DFT results

formula  symmetry  functional  remark  bulk elastic modulus [GPa]  lab value
In2AgSbS2  I-4m2  DFT-PBEsol  -  55  -
AgInSn  Ima2  DFT-PBEsol  -  67  -
Co-Ni-Ga-Hg compound Co2Ni2Ga3Hg  Fmmm  MACE-MPA-0 (machine-learned potential)  -  150  -
Zn-Ni-Ga compound ZnNi2Ga  P4/mmm  DFT-PBEsol  -  175  -
La2AgAl7  P4mm  HISS  -  79  -
AlKSiO4  I-4  PET-MAD-S 1.6 (machine-learned potential)  -  61  AlKSiO4 (P63): bulk modulus 58.6 GPa (powder, synchrotron X-ray diffraction to 6.1 GPa at room temperature)
L21 InAu2Ti  -  DFT-PBEsol  -  144  -
Co-Ni-Pt-Cu compound Co4Ni3Pt3Cu2  I4/mmm  EAM (force field)  -  189  -
Ta4CN  C2/m  DFT-PBEsol  -  281  -
SrCaHg2Sn2  P3m1  PET-OMAD-S (machine-learned potential)  -  45  -
Nb-Mo compound NbMo7  P4/mmm  DFT-PBEsol  -  267  -
Hf-Mn-Pt compound HfMn2Pt9  P-3m1  PET-OMat-S (machine-learned potential)  -  206  -
Pd-Ga compound Pd3Ga2  I4/mmm  DFT-PBEsol  -  170  -
Al2InBAs4  P3m1  DFT-PBEsol  -  73  -
V-Au-Al compound VAuAl  P6_3/mmc  DFT-PBEsol  not the ground state  145  -
Nb-Mo-Pt compound NbMoPt6  P-6m2  DFT-HSE06  -  288  -